Calculated properties

At the Boltzmann equation in the hybrid HSE06+D3 level, chalcopyrite copper gallium ditelluride (I-42d) (temperature: 300) shows a HSE06-BTE ⟨κ_l⟩ at 300 K of 13.93 W/mK, a κ_L along the lowest-κ direction at 300 K (HSE06, BTE) of 13.62 W/mK, an anisotropy factor κ_lat(max)/κ_lat(min) at T = 300 K from the BTE with the HSE06 hybrid functional of 1.07, a phonon ⟨Γ/ω⟩ at 300 K (HSE06, BTE) of 1.04 % and a relative coherence contribution to the lattice thermal conductivity at 300 K (BTE, HSE06) of 1.01 %. Experiment gives it a thermal conductivity of 8 W/(m K) (polycrystal, 295 K, laser flash with Dulong-Petit heat capacity).

According to r²SCAN, zinc orthogermanate (21-31) (R-3) has a surface energy γ of 1.01 J m-2.

At the r²SCAN level, ZnAl10O16 (11-20) (R3m) shows a surface energy γ of 1.88 J m-2.

According to anisotropic Eliashberg theory in PBEsol, ordered ScSe0.75S0.25 (Cmmm) has a T_c (aniso. Eliashberg) of 1.2 K.

According to phonons alone in r2SCAN, at 300 K, Y6P5 (C2/m) has a r2SCAN electron mean free path at 300 K, including any spin-orbit correction of 17.3 nm and a phonon-limited electrical resistivity at 300 K of 23.37 micro-ohm cm.

At the r²SCAN level, InHf3N2 (P-6m2) shows a volume per atom of 15.0 A^3/atom.

At the HSE level, strontium tantalum gallium silicate (P321) shows a theoretical VBM–CBM gap of 5.81 eV.

According to r2SCAN+D4, Bi2SbTe3 (P-3m1) has a bulk modulus B_0 of 29 GPa.

According to r2SCAN+U, La2CoGaO6 (R-3) has a theoretical VBM–CBM gap of 2.42 eV.

At the an independent-particle absorption spectrum (r2SCAN+rVV10, shifted to G0W0's gap) level, wurtzite magnesium monosulfide (P63mc) shows a V-number of 33.9, an optical absorption edge taken at α = 1 μm⁻¹ of 5.66 eV, a zero-frequency birefringence at the independent-particle level of 0.013, a polarization anisotropy of the absorption onset of 0.12 eV, a long-wavelength refractive index (IPA) of 1.89 and an independent-particle electronic dielectric constant of 3.56. When MgS (B1, Fm-3m) is measured, the refractive index is 2.271 (at 589 nm). When MgS (rock salt, Fm-3m) is measured, the electronic permittivity is 5.1.

According to r²SCAN, diyttrium trisulfide (R-3c) has a lattice contribution to the thermal conductivity at 300 K, maximized over direction (Boltzmann equation, r2SCAN functional) of 6.62 W/mK.

At the r²SCAN level, Hf2NbAl (111) (Cmcm) shows a work function of 3.68 eV.

According to r2SCAN, harmonic, 211 MAX phase Nb2AlC has an upper limit of the r2SCAN phonon spectrum of 642 cm-1, a softest cell-doubling zone-boundary phonon in r2SCAN (imaginary frequencies given as negative) of 55 cm-1, a first phonon band gap edge ratio from r2SCAN (upper/lower, 1 when there is no gap) of 1.14 and a C_V per unit volume at 298 K (r²SCAN, harmonic) of 2.293 MJ/(m³·K).

At the r2SCAN+rVV10 level, ScAsTe (210) (Pnma) shows a surface energy γ of 0.86 J m-2.

According to an optimally tuned hybrid with spin-orbit coupling, CuAl3As2Se2 (P-4m2) has a theoretical VBM–CBM gap of 2.26 eV.

At the GGA-PBEsol level, Mg2Ir6B (Fm-3m) shows a shear elastic modulus of 106 GPa and a tensile modulus of 279 GPa.